Computed values

Within OFR2, HfTiSSe3 (Pm) (remark: doubtful: the gap is so narrow that the bands may be crossed or inverted) is found to have a calculated E$_{gap}$ of 0.02 eV. Within r2SCAN, wurtzite-stannite Cu$_2$CdGeS$_4$ (+1% biaxial strain in the (010) plane) is found to have a V/N of 20.0 Å³ per atom. In the lab, unstrained Cu2CdGeS4 (Pmn21) shows a volume of 19.85 Å³/atom (diffraction). Within optPBE-vdW, CoPd$_4$Ni$_8$ (C2/m) is found to have a N(E) within ~0.4 eV of E$_F$ of 1.415 states/eV per atom, a spin polarization ratio near the Fermi energy of -62.57 % and a largest atomic spin magnetic moment of 1.832 μB. Within vdW-DF-cx, Mn$_8$O (Fm-3m) (remark: doubtful) is found to have a formation energy per atom of -0.26 eV atom⁻¹. Re$_4$S$_2$Te$_3$Se$_3$ (Pm) was studied in r2SCAN+rVV10, where its bulk modulus B equals 50 GPa. Sc$_2$FeGa$_4$Sn$_2$ (I4/mmm) (+1.5% biaxial strain in the (001) plane, other dimensions held) was studied in HSE06 (remark: doubtful), where its N(E) within ~0.2 eV of E$_F$ equals 0.208 states/eV per atom. Within GW (G0W0@HSE06), GeSiO4 (Cmmm) is found to have a calculated E$_g$ (direct) of 6.665 eV. Within HSE03, SrAgSn (P-6m2) is found to have a calculated E$_{gap}$ of 0.00 eV. Within HSE06, MnWP2 (P63/mmc) is found to have a N(E) within ~0.2 eV of E$_F$ of 0.295 states/eV per atom and a largest atomic spin magnetic moment of 2.821 μB. Within PBEsol, CoNi$_3$Al$_4$ (Pmmm) (-1% biaxial strain in the (100) plane) is found to have a calculated E$_{gap}$ of 0.00 eV. C$_2$H$_6$Zn (P2$_1$/c) (at 0.5 GPa) was studied in HSE06+D3(BJ), where its electron effective mass equals 1.03 m_e. Within r2SCAN, TaMn$_2$B (Cmcm) is found to have a bulk modulus B of 298 GPa. Cd5Be3S7Te (Cm) was studied in GW (G0W0@r2SCAN), where its strong-absorption edge at α = 10 × 10⁴ cm⁻¹ equals 4.039 eV, its reflectance (589 nm) equals 17.32 %, its refractive index at 589 nm equals 2.426, its k at 589 nm equals 0.000, its refractive index at 193 nm equals 2.591 and its k at 193 nm equals 1.458. PrNi5 (P6/mmm) was studied in MGGAC, where its magnetization M equals 0.63 μ_B/atom. Within WC, cubic inverse perovskite Ca$_3$GeO is found to have a V/N of 20.4 Å³ per atom. In the lab, Ca3GeO (Pm-3m) shows a volume of 21.14 Å³/atom (diffraction). Cs$_2$CuIrCl$_6$ (Fm-3m) was studied in HSE06, where its calculated E$_{gap}$ equals 2.05 eV.